DFT results

Crystal, Symmetry, System, lab value, Method, Remark, Result
(100) Al3In2Sb5 surface, Imm2, film thickness 8.9 Å, -, rev-vdW-DF2, -, ionisation energy 4.94 eV
TaLaBa2O6, R-3, "Mg dopant on a Ba site (Mg_Ba), 25% Mg substitution", -, r2SCAN+rVV10, -, theoretical largest gap near E_F 4.082 eV; theoretical energy of the lowest unoccupied state relative to the highest occupied state 4.082 eV
Ni2Al2Se5, P-3m1, "sheet, 1 layer", -, r2SCAN+rVV10, not the ground state; doubtful, cleaving energy 0.26 J m-2
(001) Ga6AuRu5 surface, Immm, film thickness 19.1 Å, -, r²SCAN, -, work function Φ 4.80 eV
Sr2SbBr, R-3m, -, -, GGA-PBEsol, -, single-crystal elastic constant C13 16.95 GPa; single-crystal elastic constant C33 29.09 GPa; single-crystal elastic constant C44 16.20 GPa; Poisson's ratio from the Hill-averaged bulk and shear moduli 0.259; isotropic aggregate V_P 3.156 km/s; shear sound speed (polycrystalline) 1.800 km/s
(100) IrHf2Si2 surface, Immm, film thickness 7.5 Å, -, PET-MAD-S 1.6 (machine-learned potential), -, surface formation energy 2.61 J m-2
(010) IrZnLa2O6 surface, P2_1/c, film thickness 5.7 Å, -, GGA-PBEsol, -, surface formation energy 1.35 J m-2
VTaNb3N5, Cm, -, -, r²SCAN, -, mean interatomic distance between vanadium and its 6 nearest neighbouring atoms 2.172 Å; mean interatomic distance between tantalum and its 6 nearest neighbouring atoms 2.213 Å
La3CePt16In4, P-43m, -, -, MACE-MPA-0 (machine-learned potential), -, bulk modulus B 148 GPa
Pt3Ni2Sc, Cmmm, -, -, vdW-DF-cx, -, average DOS within approximately ±0.4 eV of the Fermi level 0.968 states/eV per atom
ZnMgCu7Ca3, R-3m, -, -, r²SCAN, -, average DOS within approximately ±0.4 eV of the Fermi level 0.464 states/eV per atom
NaBTiO4, I-4, "zinc-for-boron substitution, substituted fraction x = 1/5", -, r2SCAN+D3(BJ), -, net spin magnetic moment per cell 1 Bohr magnetons; largest local spin magnetic moment μ_spin 0.069 Bohr magnetons
AlPd2, Pnma, -, -, r²SCAN, -, average DOS within approximately ±0.4 eV of the Fermi level 0.343 states/eV per atom
NaGaCl4, P212121, "K substituting for Na, 1 in 4", -, TM, doubtful: it includes the strain energy of another functional's geometry, substitutional energy -0.51 eV
ZrNH, F-43m, -, -, HSE, -, theoretical bandgap 2.71 eV
hexagonal tantalum disilicide, -, -, volume 14.47 Å³/atom (diffraction), SCAN, -, volume 14.3 A^3/atom
Ga2Te4Se, C2/m, -, -, SCAN+rVV10, doubtful: the cell isn't fully relaxed, volume 30.4 A^3/atom
ZrHfS2Se2, Pm, "two-dimensional crystal, layer count 1", -, rVV10, -, hole effective mass (harmonic mean over directions) 0.214 mₑ
(0001) Co9MoTa2 surface, P-3m1, film thickness 18.6 Å, -, OFR2, -, work function Φ 4.98 eV
NbTiBa2O6, P4/mmm, "neutral O self-interstitial (O_i), vs. pure elements, 30 atoms/cell", -, r²SCAN, doubtful: two programs disagree under PBEsol, E_form -0.50 eV
(100) Pb4S3Se surface, P2_1/m, film thickness 7.9 Å, -, LDA, -, E_vac − E_CBM 3.73 eV
Mo4W2Ta2Ti, C2/m, -, -, EAM (force field), -, volume 16.3 A^3/atom
(110) GaFe2Mn surface, Fm-3m, film thickness 4.0 Å, -, GGA-PBEsol, not the ground state, nearest-neighbor distance averaged over all atoms 2.292 Å; film thickness t from the outermost nuclear positions 2.718 Å; minimum distance between any two atoms 2.209 Å
LaYRh2Ge4, C2/m, "Pb substituting for Ge (site 2 of 3), 1 in 16", -, HSE, -, substitutional energy 1.11 eV